Computed values

With PBEsol, we obtain for 3C-SiC [F-43m] (at 12 GPa) a relative enthalpy ΔH vs. the P63mc polymorph (form 1) of 1.56 meV atom⁻¹.
With PBE, we obtain for matlockite (PbFCl) (-3% biaxial strain parallel to (001)) (remark: without LO-TO splitting) a highest Γ-point phonon frequency of 287 cm^-1.
With HSE06@PBE, we obtain for Ge3SiO8 [P2/m, #10] (+2.4% biaxial strain parallel to (010)) a calculated direct band gap of 3.727 eV.
With PBEsol, we obtain for CuBiSCl2 [Cmcm, #63] (-3% [010] uniaxial strain, lateral dimensions fixed) a calculated energy gap of 0.55 eV. In experiments on unstrained CuBiSCl2 (Cmcm), the band gap is 1.44 eV (polycrystal, optical transmission).
With r2SCAN+rVV10, we obtain for HfTiN2 [P4/mmm] (at 7.5 GPa) an electronic density of states near the Fermi level (within about 0.2 eV) of 0.371 states/eV per atom and a mean carrier speed at the Fermi energy of 8.014 10⁵ m/s.
With PBE, we obtain for CrTiCN [Pmmm, #47] (+1.2% biaxial strain parallel to (001)) an electronic density of states near the Fermi level (within about 0.4 eV) of 0.212 states/eV per atom, a largest single-site spin moment (m_max) of 2.291 μB, an E(ε) − E(0) of 4.742 meV atom⁻¹ and an average in-plane stress (σ_xx + σ_yy)/2 (tensile > 0) of 6.722 GPa.
Calculations on LiGaCl4 [C2/m] (-3% uniaxial strain along [010]) with PBE+D3(BJ) yield a volume per atom of 20.7 Å³ per atom.
Calculations on TaMoS2Se2 [P3m1, #156] with optB88-vdW (remark: doubtful: it includes the strain energy of another functional's geometry) yield a ΔH_f of -0.91 eV/atom.
Calculations on La2CuHfS6 [Fm-3m, #225] with SevenNet-0 (machine-learned potential) yield a ΔH_f of -1.34 eV/atom.
Calculations on Mg3CdF8 [Cmcm, #63] with SevenNet-l3i5 (machine-learned potential) yield a ΔH_f of -3.22 eV/atom.
Calculations on Cd2Zn2S3Te [P3m1] with HSE06 yield a calculated energy gap of 0.42 eV.
Calculations on HfZrSiO6 [P3m1, #156] (at the lattice parameters of HfZrTiO6) with PBEsol yield a mean nearest-neighbour distance of 2.025 Å and an average of the 8 shortest interatomic distances from the Si site of 2.033 Å.